formula, space group, case, theory, remark, theoretical energy band gap [eV], experiment
FrBe2BO3F2, "R32, no. 155", (0001) in-plane biaxial strain of -2%, DD-r2SCANH, -, 9.8, -
Rb4PdPtSe4, C2/m, -, WC, -, 0.6, -
BeInAlSe4, "I-4, no. 82", -, HSE06, -, 2.6, -
Ga2S2Te, "I41md, no. 109", uniaxial [100] strain of -1.5%, HSE06, -, 3.0, -
β-GaS, "P63/mmc, no. 194", uniaxial [0001] strain of +1.5%, HSE06+D3(BJ), -, 2.5, unstrained GaS (P63/mmc): band gap 2.5 eV
Mg2AuIn, "Cmmm, no. 65", -, r2SCAN+rVV10, -, 0.0, -
Mg2Si, Fm-3m, -1.2% uniaxial strain along [001], r2SCAN, -, 0.3, "unstrained Mg2Si (antifluorite, Fm-3m): band gap 0.77 eV (0 K)"
SnSi3, P-4m2, at 1 GPa, PBE0, -, 1.4, -
SiSbH, "R3m, no. 160", -, r2SCANh, -, 2.1, -
TiTaWAl, F-43m, -, PBEsol, -, 0.0, -
CuAgIn4, P4/mmm, -, HSEsol, -, 0.0, -
gamma-nitrogen (N), -, -, PBEsol+D3(BJ), -, 6.8, "N2 (Pa-3): optical gap 8.5 eV (film, 6 K, VUV absorption)"
Sc3VO4Cl4, "Fmm2, no. 42", -, BEEF-vdW, -, 0.6, -
ordered RuGe0.5Sn0.5, "P4/mmm, no. 123", -, PBEsol, -, 0.0, -
ordered Zr0.5Ti0.5Ta5, "C2/m, no. 12", -, HSE12+SOC, -, 0.0, -
PdC2, "Pa-3, no. 205", lattice parameters set to PdN2 values, r2SCAN, -, 0.0, -
Ca2Co4B4ON, "Cmmm, no. 65", -, TASK, -, 0.0, -
ordered Rb0.5K0.5NaSe0.75S0.25, "I4mm, no. 107", -, HSE06, -, 3.0, -
RbPtO6Cl, P312, -, r2SCAN, -, 2.2, -
ordered ScAl0.25Ga0.75, "Cm, no. 8", P = 10 GPa, LDA, -, 0.0, -
La2FeSn, R3m, -, PBEsol+SOC, not the ground state, 0.0, -
FrK2I2Br, "Cm, no. 8", -, rSCAN, -, 4.1, -
CaMg2NAs, "P4/mmm, no. 123", -, MN15, -, 2.3, -
Y6ZnGeN8, "P-42m, no. 111", -, GW (G0W0 from HSE06), -, 1.5, -
LiTiRuBi, "F-43m, no. 216", lattice parameters set to LiTiRuSb values, SCAN, -, 1.2, -
Sr2SH2, P-3m1, on the lattice of Ba2SH2, HSE06, doubtful: two programs disagree under PBEsol, 3.0, -
MoFe2InN, "P4/mmm, no. 123", -, LDA, -, 0.0, -
NaTlTe2, P-4m2, -, r2SCAN, -, 0.3, -
Ba2CoAuN, "P4/mmm, no. 123", P = 3 GPa, r2SCAN, -, 0.0, -
NbNiSi, "I4/mmm, no. 139", -, HSE06, -, 0.0, -
BSi2P, "I-42d, no. 122", P = 4 GPa, DD-r2SCANH, -, 0.9, -
ordered WSe1.5Te0.5, "P3m1, no. 156", "+3% biaxial strain parallel to (0001), zero out-of-plane strain", M06-SX, -, 0.8, -